Calculated properties

HSE06 predicts that InAl2B2N5 (Imm2, No. 44) (-3% uniaxial strain along [001]) (remark: without LO-TO splitting) has a highest-frequency Γ mode without LO–TO splitting of 980 cm^-1.
PBEsol+D3 gives cubic BAs (F-43m) (+3% uniaxial strain along [001]) (remark: without LO-TO splitting) a highest-frequency Γ mode without LO–TO splitting of 686 cm^-1. Experiment gives unstrained BAs (zinc blende, F-43m) a highest zone-centre phonon of 697.7 cm⁻¹ (single crystal, Raman spectroscopy).
PET-OMat-S (machine-learned potential) predicts that LiAuO2 (Cmcm, No. 63) (remark: without LO-TO splitting) has a highest-frequency Γ mode without LO–TO splitting of 581 cm^-1.
PET-OMat-S (machine-learned potential) gives Ti4FeNi (P4/mmm, No. 123) (remark: without LO-TO splitting) a highest-frequency Γ mode without LO–TO splitting of 329 cm^-1.
PBEsol predicts that AlN (Fm-3m) (-3.6% biaxial strain in the (001) plane) (remark: without LO-TO splitting) has a highest-frequency Γ mode without LO–TO splitting of 611 cm^-1. In the lab, AlN (F-43m) shows a highest zone-centre phonon of 646 cm⁻¹ (film, infrared spectroscopic ellipsometry).
N12 gives Hg4BeSeTe4 (R3m) (remark: without LO-TO splitting) a highest-frequency Γ mode without LO–TO splitting of 444 cm^-1.
PBEsol gives SrMg2P2O8 (P-3, No. 147) (remark: without LO-TO splitting) a highest-frequency Γ mode without LO–TO splitting of 1161 cm^-1.
r2SCAN predicts that LiAgGa2Se3Te (P1, No. 1) (on the lattice of LiAgAl2Se3Te) (remark: without LO-TO splitting) has a highest-frequency Γ mode without LO–TO splitting of 330 cm^-1.
SevenNet-0 (machine-learned potential) predicts that LaLu3Te4F4 (Imm2, No. 44) (remark: without LO-TO splitting) has a highest-frequency Γ mode without LO–TO splitting of 271 cm^-1.
PBEsol predicts that YZr2N3 (P-3m1, No. 164) (remark: without LO-TO splitting) has a highest-frequency Γ mode without LO–TO splitting of 499 cm^-1.
r2SCAN gives chalcopyrite silver gallium telluride (+3.6% shear strain between [100] and [001]) (remark: without LO-TO splitting) a highest-frequency Γ mode without LO–TO splitting of 202 cm^-1.
r2SCAN gives Ni2Ag2SnSb (P4mm, No. 99) (remark: without LO-TO splitting) a highest-frequency Γ mode without LO–TO splitting of 199 cm^-1.
PBEsol gives CsVOBrCl3 (P1, No. 1) (-2% biaxial strain in the (100) plane) (remark: without LO-TO splitting) a highest-frequency Γ mode without LO–TO splitting of 1041 cm^-1.
MACE-MPA-0 (machine-learned potential) gives AgGaGeO4 (I-4, No. 82) (remark: without LO-TO splitting) a highest-frequency Γ mode without LO–TO splitting of 770 cm^-1.
PBEsol predicts that HfAg (P4/nmm, No. 129) (remark: without LO-TO splitting) has a highest-frequency Γ mode without LO–TO splitting of 166 cm^-1.
PBEsol predicts that Al4N3P (P3m1) (at 3 GPa) (remark: without LO-TO splitting) has a highest-frequency Γ mode without LO–TO splitting of 759 cm^-1.
MACE-MPA-0 (machine-learned potential) predicts that La10MgCd (I4/mmm) (remark: without LO-TO splitting) has a highest-frequency Γ mode without LO–TO splitting of 189 cm^-1.
PET-OMat-S (machine-learned potential) predicts that CsRb3Se2 (P-4m2, No. 115) (remark: without LO-TO splitting) has a highest-frequency Γ mode without LO–TO splitting of 99 cm^-1.
r2SCAN+rVV10 predicts that HfNb2Se5Te (Cm, No. 8) (remark: without LO-TO splitting) has a highest-frequency Γ mode without LO–TO splitting of 277 cm^-1.
r2SCAN gives K2PtS2 (Immm, No. 71) (remark: without LO-TO splitting) a highest-frequency Γ mode without LO–TO splitting of 351 cm^-1.
PET-OMat-S (machine-learned potential) predicts that Cu2CdSiSe4 (Pmn21) (+1% uniaxial strain along [100]) (remark: without LO-TO splitting) has a highest-frequency Γ mode without LO–TO splitting of 390 cm^-1.
PBEsol predicts that Tl2CdSnTe3Se (Cm) (remark: without LO-TO splitting) has a highest-frequency Γ mode without LO–TO splitting of 126 cm^-1.
HSE06 gives LuCuO2 (R-3m, No. 166) (+2% biaxial strain in the (10-10) plane, other dimensions held) (remark: without LO-TO splitting) a highest-frequency Γ mode without LO–TO splitting of 641 cm^-1.
PET-OMAD-S (machine-learned potential) predicts that CsAgH4N2 (Pm) (remark: without LO-TO splitting) has a highest-frequency Γ mode without LO–TO splitting of 3269 cm^-1.